Calculated properties

Formula  Symmetry  System  experiment  Theory  Volume [Å³ per atom]
ordered In<sub>0.5</sub>Ga<sub>0.25</sub>Al<sub>0.25</sub>N  P3m1  -  -  MACE-MPA-0 (machine-learned potential)  13.5
BaGaGeH  P3m1  -  -  WC  20.7
ε-FeSi-type nickel monosilicide  -  uniaxially strained by +3.6% along [111]  unstrained NiSi (Pnma): volume 12.10 Å³/atom (diffraction)  PBEsol  11.3
CuSi4  Ccce  -  -  r2SCAN  14.5